DFT results

At the SevenNet-l3i5 (machine-learned potential) level, ordered Zr0.5Ti0.5Cl3 [Fm-3m] (remark: not the ground state) shows a mean atomic volume of 30.8 Å³/atom.

At the r²SCAN level, K2LiOCl [P4/mmm] shows a mean atomic volume of 21.2 Å³/atom.

According to GGA-PBEsol, HfPtNiAl [F-43m] has a mean atomic volume of 15.1 Å³/atom.

At the optB88-vdW level, PdPbF6 [R-3] (biaxially strained by +2% in the (0001) plane) shows a mean atomic volume of 15.7 Å³/atom.

According to DFT-LDA, TiPtSi [F-43m] has a mean atomic volume of 16.3 Å³/atom.

At the r2SCAN+D4 level, KNa5H4F2 [Cmmm] shows a mean atomic volume of 14.6 Å³/atom.

At the r²SCAN level, B5PAsSb3 [Imm2] (pressurized to 1 GPa) shows a mean atomic volume of 15.7 Å³/atom.

According to r²SCAN, La6MoO12 [R-3] has a mean atomic volume of 16.0 Å³/atom.

According to MACE-MPA-0 (machine-learned potential), Ru5Pt [P-6m2] has a mean atomic volume of 14.1 Å³/atom.

At the DFT-LDA level, TaAu5 [C2/m] (pressurized to 9 GPa) shows a mean atomic volume of 16.1 Å³/atom.

At the r²SCAN level, Mo2Pt3Ag3 [Amm2] shows a mean atomic volume of 16.0 Å³/atom.

According to PET-MAD-S 1.6 (machine-learned potential), orthorhombic lanthanum gallate has a mean atomic volume of 11.8 Å³/atom. Measurements on it find a volume of 11.74 Å³/atom (diffraction).

According to r²SCAN, Zn2SO [Pm] has a mean atomic volume of 15.3 Å³/atom.

According to vdW-DF2, Ba2CdSbO6 [Fm-3m] has a mean atomic volume of 16.4 Å³/atom.

According to GGA-PBEsol, BaIr2Ni [R3m] has a mean atomic volume of 22.0 Å³/atom.

At the optPBE-vdW level, ZrTi2NbGe2 [P4mm] shows a mean atomic volume of 17.5 Å³/atom.

According to MS0, ZrWTi2 [Fm-3m] has a mean atomic volume of 17.5 Å³/atom.

According to r²SCAN, ordered Cd0.25Mg0.75O [Cmmm] has a mean atomic volume of 10.3 Å³/atom.

According to PET-MAD-S 1.6 (machine-learned potential), ordered Si2.5Ge0.5P4 [Cc] has a mean atomic volume of 20.9 Å³/atom.

According to GGA-PBEsol, Mg5CdO6 [P-3m1] has a mean atomic volume of 10.0 Å³/atom.

According to SCAN+rVV10, 2H-silver aluminate has a mean atomic volume of 10.9 Å³/atom. As measured, AgAlO2 (P63/mmc) has a volume of 11.09 Å³/atom (diffraction).

According to HSE, CoCu4Sn [F-43m] (remark: not the ground state) has a mean atomic volume of 14.0 Å³/atom.

At the PET-MAD-S 1.6 (machine-learned potential) level, tungsten dioxide (WO2) [Fm-3m] shows a mean atomic volume of 9.6 Å³/atom. Experiment gives WO2 (P21/c) a volume of 11.09 Å³/atom (diffraction).

According to CHGNet 0.3.0 (machine-learned potential), dicalcium cuprate (Ca2CuO3) [Immm] (biaxially strained by -1% in the (100) plane) has a mean atomic volume of 12.6 Å³/atom. In experiments on unstrained Ca2CuO3 (Immm), the volume is 12.56 Å³/atom (diffraction).

At the WC level, RuAgZn2 [Fm-3m] shows a mean atomic volume of 14.0 Å³/atom.

At the GGA-PBEsol level, TiNbMoAl [P4mm] shows a mean atomic volume of 16.0 Å³/atom.

According to r2SCAN+rVV10+SOC, Pb7SnSe8 [Fm-3m] has a mean atomic volume of 28.5 Å³/atom.

According to GGA-PBEsol, Ta5Si [P2/m] has a mean atomic volume of 16.9 Å³/atom.

According to rev-vdW-DF2, SnHgSe2 [P63mc] has a mean atomic volume of 32.3 Å³/atom.

At the GGA-PBEsol level, CdInNO [Pmc21] shows a mean atomic volume of 16.0 Å³/atom.

At the r²SCAN level, Ca6HfSe7S [I4mm] shows a mean atomic volume of 26.8 Å³/atom.

According to GGA-PBEsol, LiZrPtGa [F-43m] (biaxially strained by +1.5% in the (001) plane) has a mean atomic volume of 15.6 Å³/atom.